DFT results

TaRu7 (No. 187) / r2SCAN / pressure coefficient of the highest-frequency mode 2.1 cm-1/GPa / Grueneisen coefficient of the highest-lying vibrational mode 2.91 / smallest Gruneisen parameter of phonon modes at 50 cm-1 and above 1.8 / K 312 GPa
Dy5Ni2Sb (No. 140) / r2SCAN / pressure coefficient of the highest-frequency mode 1.9 cm-1/GPa / Grueneisen coefficient of the highest-lying vibrational mode 0.90 / smallest Gruneisen parameter of phonon modes at 50 cm-1 and above 0.5 / K 68 GPa
Zr2Sb (No. 139) / r2SCAN / pressure coefficient of the highest-frequency mode 2.5 cm-1/GPa / Grueneisen coefficient of the highest-lying vibrational mode 1.09 / smallest Gruneisen parameter of phonon modes at 50 cm-1 and above 1.09 / K 113 GPa
Ag2Al2TeSe3 (C2) / r2SCAN+rVV10 / pressure coefficient of the highest-frequency mode 7.2 cm-1/GPa / Grueneisen coefficient of the highest-lying vibrational mode 1.15 / smallest Gruneisen parameter of phonon modes at 50 cm-1 and above 0.0 / K 58 GPa
BaCaAl4O8 (No. 44) / r2SCAN / pressure coefficient of the highest-frequency mode 4.9 cm-1/GPa / Grueneisen coefficient of the highest-lying vibrational mode 0.51 / smallest Gruneisen parameter of phonon modes at 50 cm-1 and above -0.05 / K 95 GPa
YFe4Al8 (No. 139) / r2SCAN / pressure coefficient of the highest-frequency mode 5.3 cm-1/GPa / Grueneisen coefficient of the highest-lying vibrational mode 1.62 / smallest Gruneisen parameter of phonon modes at 50 cm-1 and above 0.9 / K 117 GPa
SrPd2Ge2 (No. 139) / r2SCAN / pressure coefficient of the highest-frequency mode 3.3 cm-1/GPa / Grueneisen coefficient of the highest-lying vibrational mode 1.42 / smallest Gruneisen parameter of phonon modes at 50 cm-1 and above 1.39 / K 84 GPa
In2O3 (Pbcn) / r2SCAN / pressure coefficient of the highest-frequency mode 4.8 cm-1/GPa / Grueneisen coefficient of the highest-lying vibrational mode 1.41 / smallest Gruneisen parameter of phonon modes at 50 cm-1 and above 0.1 / K 183 GPa; vs experiment: In2O3 (Ia-3): bulk modulus = 194 GPa (powder, XRD equation of state)
Ru7IrO16 (No. 71) / r2SCAN / pressure coefficient of the highest-frequency mode 5.0 cm-1/GPa / Grueneisen coefficient of the highest-lying vibrational mode 1.81 / smallest Gruneisen parameter of phonon modes at 50 cm-1 and above -2.78 / K 261 GPa
PtIn6Ga2O8 (No. 225) / r2SCAN / pressure coefficient of the highest-frequency mode 5.8 cm-1/GPa / Grueneisen coefficient of the highest-lying vibrational mode 1.34 / smallest Gruneisen parameter of phonon modes at 50 cm-1 and above -0.1 / K 144 GPa
Hf2ZrC2 (R-3m) / r2SCAN / pressure coefficient of the highest-frequency mode 3.8 cm-1/GPa / Grueneisen coefficient of the highest-lying vibrational mode 1.04 / smallest Gruneisen parameter of phonon modes at 50 cm-1 and above 0.87 / K 159 GPa
Ca4NiO6 (No. 167) / r2SCAN+U / pressure coefficient of the highest-frequency mode 4.8 cm-1/GPa / Grueneisen coefficient of the highest-lying vibrational mode 1.03 / smallest Gruneisen parameter of phonon modes at 50 cm-1 and above 0.8 / K 124 GPa
In2SnSe (No. 122) / r2SCAN+rVV10 / pressure coefficient of the highest-frequency mode 5.2 cm-1/GPa / Grueneisen coefficient of the highest-lying vibrational mode 1.12 / smallest Gruneisen parameter of phonon modes at 50 cm-1 and above -0.6 / K 43 GPa
La2InO2 (No. 139) / r2SCAN / pressure coefficient of the highest-frequency mode 6.8 cm-1/GPa / Grueneisen coefficient of the highest-lying vibrational mode 0.90 / smallest Gruneisen parameter of phonon modes at 50 cm-1 and above 0.68 / K 55 GPa
TiW3 (No. 71) / r2SCAN / pressure coefficient of the highest-frequency mode 2.0 cm-1/GPa / Grueneisen coefficient of the highest-lying vibrational mode 1.68 / smallest Gruneisen parameter of phonon modes at 50 cm-1 and above 1.08 / K 256 GPa
Ba2P2S6 (No. 14) / r2SCAN+rVV10 / pressure coefficient of the highest-frequency mode 4.2 cm-1/GPa / Grueneisen coefficient of the highest-lying vibrational mode 0.18 / smallest Gruneisen parameter of phonon modes at 50 cm-1 and above -0.6 / K 26 GPa
CoSb2O4 (No. 84) / r2SCAN+U / pressure coefficient of the highest-frequency mode 6.2 cm-1/GPa / Grueneisen coefficient of the highest-lying vibrational mode 0.49 / smallest Gruneisen parameter of phonon modes at 50 cm-1 and above -3.2 / K 58 GPa
Ca6ZrO8 (No. 225) / r2SCAN / pressure coefficient of the highest-frequency mode 2.7 cm-1/GPa / Grueneisen coefficient of the highest-lying vibrational mode 0.48 / smallest Gruneisen parameter of phonon modes at 50 cm-1 and above 0.48 / K 108 GPa
Cs3In2Br9 (P63/mmc) / r2SCAN+rVV10 / pressure coefficient of the highest-frequency mode 8.3 cm-1/GPa / Grueneisen coefficient of the highest-lying vibrational mode 0.59 / smallest Gruneisen parameter of phonon modes at 50 cm-1 and above 0.4 / K 15 GPa
Ta5Sb4 (No. 87) / r2SCAN / pressure coefficient of the highest-frequency mode 2.6 cm-1/GPa / Grueneisen coefficient of the highest-lying vibrational mode 1.37 / smallest Gruneisen parameter of phonon modes at 50 cm-1 and above 0.6 / K 110 GPa
Cr2(SO4)3 (No. 148) / r2SCAN+U / pressure coefficient of the highest-frequency mode 4.3 cm-1/GPa / Grueneisen coefficient of the highest-lying vibrational mode 0.22 / smallest Gruneisen parameter of phonon modes at 50 cm-1 and above -0.6 / K 64 GPa
PdP2O6 (No. 53) / r2SCAN / pressure coefficient of the highest-frequency mode 1.4 cm-1/GPa / Grueneisen coefficient of the highest-lying vibrational mode 0.03 / smallest Gruneisen parameter of phonon modes at 50 cm-1 and above -0.11 / K 28 GPa
Ni5O8 (No. 12) / r2SCAN+U / pressure coefficient of the highest-frequency mode 3.6 cm-1/GPa / Grueneisen coefficient of the highest-lying vibrational mode 0.82 / smallest Gruneisen parameter of phonon modes at 50 cm-1 and above 0.37 / K 158 GPa
ZnCN2 (No. 122) / r2SCAN / pressure coefficient of the highest-frequency mode 8.9 cm-1/GPa / Grueneisen coefficient of the highest-lying vibrational mode 0.24 / smallest Gruneisen parameter of phonon modes at 50 cm-1 and above -2.0 / K 58 GPa
Hf2SnC MAX phase / r2SCAN / pressure coefficient of the highest-frequency mode 4.6 cm-1/GPa / Grueneisen coefficient of the highest-lying vibrational mode 1.16 / smallest Gruneisen parameter of phonon modes at 50 cm-1 and above 0.81 / K 147 GPa; vs experiment: bulk modulus = 169 GPa (211 MAX phase, hexagonal, powder, 300 K, high-pressure energy-dispersive XRD in DAC)
orthorhombic BaNb2O6 (No. 20) / r2SCAN / pressure coefficient of the highest-frequency mode 2.1 cm-1/GPa / Grueneisen coefficient of the highest-lying vibrational mode 0.22 / smallest Gruneisen parameter of phonon modes at 50 cm-1 and above -3.2 / K 94 GPa
ThCr2Si2-type BaRh2As2 (No. 139) / r2SCAN / pressure coefficient of the highest-frequency mode 4.2 cm-1/GPa / Grueneisen coefficient of the highest-lying vibrational mode 1.40 / smallest Gruneisen parameter of phonon modes at 50 cm-1 and above 0.9 / K 81 GPa
MgP6N12H4 (Cmce) / r2SCAN / pressure coefficient of the highest-frequency mode -5.7 cm-1/GPa / Grueneisen coefficient of the highest-lying vibrational mode -0.19 / K 110 GPa
Ba3Al2P4 (No. 62) / r2SCAN+rVV10 / pressure coefficient of the highest-frequency mode 9.4 cm-1/GPa / Grueneisen coefficient of the highest-lying vibrational mode 1.01 / smallest Gruneisen parameter of phonon modes at 50 cm-1 and above 0.29 / K 47 GPa
GdTaO4 (No. 13) / r2SCAN / pressure coefficient of the highest-frequency mode 3.4 cm-1/GPa / Grueneisen coefficient of the highest-lying vibrational mode 0.65 / smallest Gruneisen parameter of phonon modes at 50 cm-1 and above -1.8 / K 154 GPa
BaTh(PO4)2 (No. 15) / r2SCAN / pressure coefficient of the highest-frequency mode 5.2 cm-1/GPa / Grueneisen coefficient of the highest-lying vibrational mode 0.35 / smallest Gruneisen parameter of phonon modes at 50 cm-1 and above -3.2 / K 74 GPa
rock-salt BaTe (No. 225) / r2SCAN+rVV10 / pressure coefficient of the highest-frequency mode 6.2 cm-1/GPa / Grueneisen coefficient of the highest-lying vibrational mode 2.10 / smallest Gruneisen parameter of phonon modes at 50 cm-1 and above 2.1 / K 32 GPa; vs experiment: bulk modulus = 29.4 GPa